Computed values

- SbNbC2, nanosheet, -2.4% uniaxial strain in its plane, at right angles to a shortest lattice vector: GGA-PBE calculated Eg 0.7 eV
- molybdenum(IV) telluride, nanosheet, +1.5% uniaxial strain in its plane, at right angles to a shortest lattice vector: HSE06@PBE calculated Eg 1.6 eV
- Cs2AuGaCl6 in Fm-3m, on the lattice of Rb2AuGaCl6: HSE03 calculated Eg 0.2 eV
- β-tin elemental silicon in I41/amd, #141: AM05 calculated Eg 0.0 eV; vs measured: Si (diamond structure, Fd-3m): band gap = 1.1 eV (0 K)
- GeSi2N4 in P21/m, #11, -0.8% uniaxial strain along [010]: GFN1-xTB (tight binding) calculated Eg 3.7 eV
- ScAlN2 in P3m1, #156: HSE calculated Eg 4.4 eV
- GeSi3O8 in C2/m, +2.25% biaxial strain in the (010) plane, other dimensions held: HSE calculated Eg 5.1 eV
- Pb2HfTiO6 in P4mm, #99: GW (G0W0@PBE) calculated Eg 3.5 eV
- ScSbSeTe2 in P21/m, #11, -4.5% biaxial strain in the (001) plane, other dimensions held: r2SCAN+D3(BJ) calculated Eg 0.8 eV
- wurtzite gallium monophosphide, -1% biaxial strain in the (10-10) plane: GW (G0W0@PBEsol) calculated Eg 1.9 eV; vs measured: GaP (P63mc): band gap = 2.19 eV (nanostructure, film, 10 K, photoluminescence excitation)
- In2GaAs3 in P3m1, #156: r²SCAN (remark: doubtful: the gap is so narrow that the bands may be crossed or inverted) calculated Eg 0.0 eV
- TaNbCN in P4/mmm, #123: GGA-PBEsol calculated Eg 0.0 eV
- NaSbF6 in Fm-3m: r2SCANh calculated Eg 7.0 eV
- W2SSe3 in P3m1, #156: GFN1-xTB (tight binding) calculated Eg 1.4 eV
- LaNbS4 in I-4m2, #119, on the lattice of ErNbS4: GGA-PBEsol calculated Eg 0.0 eV
- zincblende gallium mononitride in F-43m, #216: HSE calculated Eg 2.6 eV; vs measured: band gap = 3.28 eV
- SbZn3 in Pm-3m, #221, on the lattice of TiZn3: LDA calculated Eg 0.0 eV
- LiF in Fm-3m: PBE0@PBE calculated Eg 12.5 eV; vs measured: band gap = 14.2 eV (bulk)
- MoSeTe in P21/m, +1.6% biaxial strain in the (001) plane, other dimensions held: PBE+D3(BJ) calculated Eg 0.0 eV
- Sc2GaN3 in I4/mmm, #139, on the lattice of Sc2InN3: HSEsol calculated Eg 1.6 eV
- Zr2CN in Imma: LDA calculated Eg 0.0 eV
- HfSnO4 in P-4m2, #115, on the lattice of HfTiO4: GGA-PBEsol calculated Eg 2.2 eV
- Nb3ZrO8 in Cmmm, +3.6% biaxial strain in the (010) plane, other dimensions held: r²SCAN calculated Eg 0.0 eV
- CdSnS2 in R3m, #160, -0.75% uniaxial strain along [1-100]: PBE+D3(BJ) calculated Eg 0.6 eV